[r²SCAN] C15 Co2Hf [Fd-3m]: lattice parameter a = 6.881 Å [measured: a = 6.896 Å (C15, 298 K)]
[revTPSS] rocksalt AgBr: lattice parameter a = 5.748 Å [measured: a = 5.774 Å (fcc)]
[r2SCAN+D3] L12 ZrRh3 [Pm-3m]: K0 = 239 GPa
[r2SCAN+rVV10] alpha-Cl9Cs3Sb2 [P321]: volume per atom = 32.1 Å^3/atom [measured: volume 33.68 Å³/atom (diffraction)]
[HSE] Heusler AlMn2V [Fm-3m]: lattice parameter a = 6.236 Å [measured: a = 5.897 Å]
[GGA-PBE] EuO [Fm-3m]: volume per atom = 16.2 Å^3/atom [measured: volume 17.01 Å³/atom (diffraction)]
[mBJ] RbSb [P212121], lattice parameters and atomic positions from r2SCAN+rVV10: computed Eg^dir = 1.10 eV [measured: band gap 0.88 eV]
[r²SCAN] As2BaMn2 [I4/mmm]: ΔHf = -0.99 eV per atom
[LDA] Al2MgO4 spinel [Fd-3m]: K0 = 203 GPa [measured: bulk modulus 197 GPa (spinel)]
[PBE0] AlNTi2 [P63/mmc]: volume per atom = 12.8 Å^3/atom
[r2SCAN0] monoclinic NiP2 [C2/c]: volume per atom = 14.6 Å^3/atom [measured: volume 14.50 Å³/atom (diffraction)]
[revPBE+D3] low-temperature argyrodite Ag8Se6Sn (remark: it relaxed far from the starting structure): volume per atom = 21.7 Å^3/atom [measured: volume 22.80 Å³/atom (diffraction)]
[revPBE] SiS2-type BeCl2 (remark: it relaxed far from the starting structure): lattice parameter a = 7.216 Å, b-axis length = 12.853 Å, c lattice constant = 5.302 Å [measured: a = 5.285, b = 9.807, c = 5.227 Å (diffraction, on the paper's own axes)]
[OFR2] Ni2TiSn [Fm-3m]: lattice parameter a = 6.045 Å [measured: a = 6.089 Å (AlCu2Mn type, powder)]
[LDA] Heusler Ru2TiSn [Fm-3m]: ΔHf = -0.58 eV per atom
[r2SCANh] H3NaO6Se2 [P21/c]: volume per atom = 11.9 Å^3/atom
[revPBE] tarapacaite (CrK2O4) (remark: it relaxed far from the starting structure): ΔHf = -1.95 eV per atom [measured: formation enthalpy -1382.8 kJ/mol (298 K)]
[rev-vdW-DF2] RhSn2 [I4/mcm]: volume per atom = 19.9 Å^3/atom [measured: volume 19.37 Å³/atom (diffraction)]
[MS2] Pt2Si [I4/mmm]: ΔHf = -0.63 eV per atom [measured: formation enthalpy -213.4 kJ/mol, or -0.73719 eV/atom]
[rVV10] Ce7Ni3 [P63mc]: ΔHf = -0.19 eV per atom
[HSE06 with spin-orbit coupling] monoclinic Cu2GeS3 [Cc], structure relaxed at the r²SCAN level: computed E_gap = 1.19 eV [measured: band gap 1.59 eV (exciton photoluminescence)]
[GGA-PBE] O5Sb2 [C2/c]: computed E_gap = 0.52 eV [measured: O5Sb2 (phase not stated): band gap 3.0 eV (anodic passive film on the metal)]
[HSEsol] Cs2Ag2TiS4 [P42/mcm]: volume per atom = 27.0 Å^3/atom [measured: volume 27.35 Å³/atom (153 K, diffraction)]
[HSE06+D3] cotunnite-type CaH2 [Pnma]: volume per atom = 11.2 Å^3/atom [measured: volume 11.98 Å³/atom (diffraction)]